First-principles data

At the GW (G0W0 from PBE) level, rock-salt strontium telluride shows a calculated Eg of 2.83 eV. Experiment gives it a smallest direct gap of 3.6 eV (optical spectroscopy).
At the DFT-PBEsol level, Mg3Zn2CdO6 [P31m] shows a calculated Eg of 1.26 eV.
At the DFT-PBEsol level, corundum-type indium(III) oxide shows a calculated Eg of 0.75 eV. In the lab, it shows a band gap of 3.0 eV (corundum type, approximate).
According to HSE06@PBE, PbSnO2 [P4/nmm] ((001) biaxial strain, ε = -1.6%) has a calculated Eg of 1.07 eV.
At the DFT (LDA) level, 1T-tungsten diselenide [P-3m1] shows a calculated Eg of 0.00 eV. Measurements on WSe2 (2H) find a band gap of 1.2 eV (bulk).
At the DFT-PBE level, W3MoB8 [P3m1] (-0.8% uniaxial strain along [0001]) shows a calculated Eg of 0.00 eV.
According to LAK, Rb2TeCl3Br3 [R3m] (under uniaxial strain of +4.5% in the [11-20] direction) has a calculated Eg of 2.41 eV.
At the DFT-PBE level, SnSiO4 [P2] shows a calculated Eg of 2.65 eV.
According to PW91, Ni4In3Al3 [P2/m] has a calculated Eg of 0.00 eV.
According to PBE0@PBE, CdZnSn2O6 [R3] (+1% biaxial strain in the (0001) plane) has a calculated Eg of 3.51 eV.
At the DFT-HSE06 level, lithium antimonate [R-3] shows a calculated Eg of 4.69 eV.
According to GFN1-xTB (tight binding), a two-dimensional crystal of WSSe (strained +1.6% along both in-plane axes) has a calculated Eg of 1.79 eV.
At the MS2 level, A15 V3Sb [Pm-3n] shows a calculated Eg of 0.00 eV. Experiment gives it a band gap of 0 eV (A15, a metal, no gap).
According to GFN1-xTB (tight binding), TaW3S8 [Cm] ((100) biaxial strain, ε = -2%) has a calculated Eg of 0.00 eV.
At the DFT (LDA) level, TiNbGe2 [Cmmm] (P = 5 GPa) shows a calculated Eg of 0.00 eV.
At the HSE06@PBE level, hafnium(IV) nitride [I-43d] shows a calculated Eg of 2.99 eV. Measurements on Hf3N4 (cubic (c-Hf3N4), I-43d) find a band gap of 1.8 eV.
According to HSE03, Pb3SnTi2O9 [P4mm] ((001) plane strained biaxially by -1.5%, remaining dimensions unchanged) has a calculated Eg of 2.58 eV.
According to r2SCAN+D3(BJ)-ATM, AlBNP [P-6m2] has a calculated Eg of 0.56 eV.
At the DFT-HSE06 level, Pb9TiO11 [P4] ((001) biaxial strain, ε = -0.75%) shows a calculated Eg of 2.41 eV.
According to GW (G0W0 from PBE), hawleyite (cadmium sulphide) has a calculated Eg of 1.78 eV. In experiments on it, the band gap is 2.4 eV (sphalerite).
At the HSE06@PBE level, a two-dimensional crystal of indium monoselenide shows a calculated Eg of 2.04 eV.
According to DFT-PBE, a two-dimensional crystal of Zr2HfSnTe8 (strained -0.8% along both in-plane axes) has a calculated Eg of 0.00 eV.
At the revPBE+D3 level, ice VIII (water) ((001) biaxial strain, ε = -0.5%) shows a calculated Eg of 5.84 eV. Measurements on unstrained H2O (ice, P63/mmc) find an optical gap of 7.4 eV (ultraviolet absorption edge).
According to WC, caesium selenide [P63/mmc] (P = 0.5 GPa) has a calculated Eg of 1.82 eV.
At the PBE0 level, ScGaN2 [Imma] shows a calculated Eg of 1.94 eV.
According to DFT-PBEsol, HgMgSeTe [P4/mmm] has a calculated Eg of 0.00 eV.
At the DFT (LDA) level, InBN2 [P3m1] shows a calculated Eg of 0.93 eV.
At the DFT-PBEsol level, lanthanum orthoferrite [R-3c] (initialized in the R3c phase) shows a calculated Eg of 0.00 eV.
At the PBE0@PBE level, a sheet of Mo2S3Se shows a calculated Eg of 2.89 eV.
At the GW (G0W0 from PBE) level, tausonite (STO) ((001) biaxial strain, ε = +1.6%) shows a calculated Eg of 3.07 eV. When unstrained SrTiO3 (perovskite, Pm-3m) is measured, the band gap is 3.3 eV.
According to HSEsol, ZrTiO4 [I-4m2] (-3% uniaxial strain along [001]) has a calculated Eg of 3.46 eV. In the lab, unstrained ZrTiO4 (alloy, Pbcn) shows a band gap of 3.65 eV (diffuse reflectance at room temperature).
According to DFT-PBEsol, Li4H4SeSO10 [P1] (under uniaxial strain of -1% in the [100] direction) has a calculated Eg of 4.30 eV.